Compound & Symmetry & Case & Theory & Computed direct band gap [eV] & experiment \\
\hline
ordered InSe₀.₅S₀.₅ & P2₁/m & ultrathin sheet, thickness of 2 layers & DFT-LDA & 1.576 & - \\
Cu₂AsBr & P3m1 & (112̄0) surface plane, 5.3 Å thin film & RPBE & 0.587 & - \\
ordered Ge₀.₅Si₀.₅O₂ & Pc & (010) surface plane, 10.2 Å thin film & DFT (PBEsol) & 3.658 & - \\
Bi₂Sb₄Se₆Te₃ & C2/m & ultrathin sheet, thickness of 2 layers & PBEsol+D3(BJ) & 0.532 & - \\
α-GeSe & Pnma & sheet, 4 layers & PBE0@PBE & 2.091 & GeSe (Pnma): smallest direct gap = 1.52 eV (nanostructure, 4 layers, diffuse reflectance) \\
zinc-blende GaN & F-43m & (110) surface, 4.8 Å film & DFT (PBE) & 1.702 & bulk GaN (zincblende, F-43m): band gap = 3.3 eV (0 K) \\
BiSbTe₃ & P2/m & ultrathin sheet, 1 monolayer & PBE0@PBE & 1.981 & - \\
ordered Ge₀.₂₅Si₀.₇₅ & R3m & (112̄0) surface plane, 7.8 Å layer with hydrogen surface passivation & HSE06@PBE & 1.826 & - \\